1. Ba16Sc7TiMo8O48 [Fmm2]: r²SCAN+U volume 14 Å³/atom
2. stannite-type CuZn2InSe4: r²SCAN+rVV10 volume 23 Å³/atom
3. Li23AgNb8O32 [Cm]: HSE06 volume 9 Å³/atom
4. GdZn3 [Pnma]: r2SCAN volume 18 Å³/atom
5. KGe3As3 [Pnma]: HSEsol volume 26 Å³/atom
6. CsHoSiS4 [P212121]: r2SCAN volume 27 Å³/atom; vs measured: volume 26.58 Å³/atom (diffraction)
7. Al2AsP [P-4m2]: r²SCAN+rVV10 volume 22 Å³/atom
8. La4Te2Cl3 [P-3m1]: r²SCAN+rVV10 volume 30 Å³/atom